Calculated properties

CaTi2O4 (Cmcm), Cr substituting for Ti, 1 in 12 / DFT (r2SCAN) (remark: doubtful: the cells may be in different spin or electronic states, so their differences needn't come from the stated change) / electronic DOS in a window of about ±0.4 eV centered on the Fermi energy 0.332 states/eV per atom
TaSnSSe₃ (P3m1, #156), Bi substituting for S, substitution level 1/4 / DFT (LDA) / electronic DOS in a window of about ±0.4 eV centered on the Fermi energy 0.349 states/eV per atom
intermetallic YPd₅Sn (P4/mmm, #123), neutral antisite Pd on the Sn sublattice, simulation box of 28 atoms / r2SCAN+SOC / electronic DOS in a window of about ±0.4 eV centered on the Fermi energy 0.430 states/eV per atom
intermetallic Ca₃Cu₇Ga₂ (C2/m, #12), neutral Ca vacancy (20-fold site), simulation box of 36 atoms / DFT (r2SCAN) / electronic DOS in a window of about ±0.4 eV centered on the Fermi energy 0.435 states/eV per atom
intermetallic Ni₅Cu₆ (C2/m, #12) / AM05 / electronic DOS in a window of about ±0.4 eV centered on the Fermi energy 1.219 states/eV per atom
Hf2VS4Te2, neutral V-on-Te antisite in a sheet, 27-atom cell / vdW-DF2 / electronic DOS in a window of about ±0.4 eV centered on the Fermi energy 0.407 states/eV per atom / degree of spin polarisation around E_F 66.96 % / net spin magnetization integrated over the cell 10.47 Bohr magnetons / largest atomic spin magnetic moment 3.439 Bohr magnetons
intermetallic YSc₂Al (P4/mmm, #123) / HISS / electronic DOS in a window of about ±0.4 eV centered on the Fermi energy 0.981 states/eV per atom
CaPdAs2 (P21/m), Ge substituting for As (4-fold site), 1 in 16 / hybrid DFT (HSE06) / electronic DOS in a window of about ±0.4 eV centered on the Fermi energy 0.293 states/eV per atom
rhodium copper silicide Rh₂CuSi (Fm3̄m, #225) / r2SCAN-L / electronic DOS in a window of about ±0.4 eV centered on the Fermi energy 0.450 states/eV per atom
intermetallic TaW₅Mo₄ (P4/mmm, #123) / DFT (PBEsol) / electronic DOS in a window of about ±0.4 eV centered on the Fermi energy 0.519 states/eV per atom
ordered TaW₀.₅Mo₀.₅Se₄ (P6̄m2, #187), Sb substituting for Se (site 2 of 4), substitution level 1/32 / rVV10 / electronic DOS in a window of about ±0.4 eV centered on the Fermi energy 0.492 states/eV per atom
intermetallic Ni₇Al₃ (C2/m, #12) / DFT (LDA) / electronic DOS in a window of about ±0.4 eV centered on the Fermi energy 0.757 states/eV per atom
CuAl2-type Fe₂B / DFT (PBEsol) / electronic DOS in a window of about ±0.4 eV centered on the Fermi energy 0.873 states/eV per atom / degree of spin polarisation around E_F -4.70 % / largest atomic spin magnetic moment 1.697 Bohr magnetons; vs measured: ordered moment 1.9 μB (tetragonal CuAl2-type, for Fe)
calcium gold zinc antimonide Ca₃Au₂Zn₂Sb₄ (P3̄m1, #164), neutral antisite Sb on the Zn sublattice, simulation box of 44 atoms / DFT (r2SCAN) / electronic DOS in a window of about ±0.4 eV centered on the Fermi energy 0.145 states/eV per atom
ordered Ba₀.₅Sr₀.₅Ge (Pmc2₁, #26), neutral Ba vacancy, simulation box of 32 atoms / hybrid DFT (HSE06) / electronic DOS in a window of about ±0.4 eV centered on the Fermi energy 0.232 states/eV per atom
titanium vanadium nickel silicide TiV₂NiSi₂ (R3̄m, #166), neutral Ti vacancy, simulation box of 24 atoms / DFT (PBEsol) / electronic DOS in a window of about ±0.4 eV centered on the Fermi energy 1.208 states/eV per atom
intermetallic YPd₆Al (P4/mmm, #123), neutral antisite Y on the Pd sublattice (next to 8 Pd and 4 Y), simulation box of 32 atoms / DFT (r2SCAN) / electronic DOS in a window of about ±0.4 eV centered on the Fermi energy 0.355 states/eV per atom
intermetallic Ca₅Pb₃ (P6₃/mcm, #193), Ag substituting for Pb, substitution level 1/12 / DFT (r2SCAN) / electronic DOS in a window of about ±0.4 eV centered on the Fermi energy 0.484 states/eV per atom
La₈As₃P₃N (R3̄m, #166), neutral As vacancy, simulation box of 30 atoms / hybrid DFT (HSE06) / electronic DOS in a window of about ±0.4 eV centered on the Fermi energy 0.448 states/eV per atom
intermetallic Ti₃Rh₂Pt₂ (C2/m, #12) / HISS / electronic DOS in a window of about ±0.4 eV centered on the Fermi energy 0.464 states/eV per atom
magnesium rhodium carbide Mg₂Rh₆C (Fm3̄m, #225) / hybrid DFT (HSE06) / electronic DOS in a window of about ±0.4 eV centered on the Fermi energy 0.502 states/eV per atom
intermetallic Zr₄MnRh₃ (P4/mmm, #123), Ta substituting for Zr (8-fold site), substitution level 1/16 / DFT (LDA) / electronic DOS in a window of about ±0.4 eV centered on the Fermi energy 0.852 states/eV per atom
intermetallic Y₂IrIn (P4/mmm, #123), neutral Ir vacancy, simulation box of 32 atoms / DFT (PBEsol) / electronic DOS in a window of about ±0.4 eV centered on the Fermi energy 0.573 states/eV per atom
Ga₄N₃P (R3m, #160), neutral P vacancy, simulation box of 32 atoms / r2SCAN+SOC / electronic DOS in a window of about ±0.4 eV centered on the Fermi energy 0.119 states/eV per atom
Zr5AlSn3 (P63/mcm), Pb substituting for Al, 1 in 4 / DFT (PBEsol) / electronic DOS in a window of about ±0.4 eV centered on the Fermi energy 0.643 states/eV per atom
intermetallic Mg₃Y₃Pt₂Al (P31m, #157) / DFT (LDA) / electronic DOS in a window of about ±0.4 eV centered on the Fermi energy 0.692 states/eV per atom
Hf₄C₃S (R3̄m, #166), neutral antisite C on the S sublattice, simulation box of 32 atoms / DFT (PBEsol) / electronic DOS in a window of about ±0.4 eV centered on the Fermi energy 0.222 states/eV per atom
FeNb2S6, sheet / MS-B86bl / electronic DOS in a window of about ±0.4 eV centered on the Fermi energy 0.189 states/eV per atom / degree of spin polarisation around E_F -26.20 % / largest atomic spin magnetic moment 2.295 Bohr magnetons
intermetallic Zr₂AuZn (I4/mmm, #139), neutral Zn vacancy, simulation box of 32 atoms / DFT (r2SCAN) / electronic DOS in a window of about ±0.4 eV centered on the Fermi energy 0.933 states/eV per atom
TiNbCAs (P6₃mc, #186), neutral native As interstitial, simulation box of 32 atoms / DFT (LDA) / electronic DOS in a window of about ±0.4 eV centered on the Fermi energy 0.354 states/eV per atom
copper bismuth sulfide Cu₃BiS₄ (I4̄2m, #121), neutral Bi vacancy, simulation box of 32 atoms / r2SCAN+SOC / electronic DOS in a window of about ±0.4 eV centered on the Fermi energy 0.693 states/eV per atom
Sc2AsTe (P63/mmc) / r2SCAN+D3(BJ)-ATM / electronic DOS in a window of about ±0.4 eV centered on the Fermi energy 0.455 states/eV per atom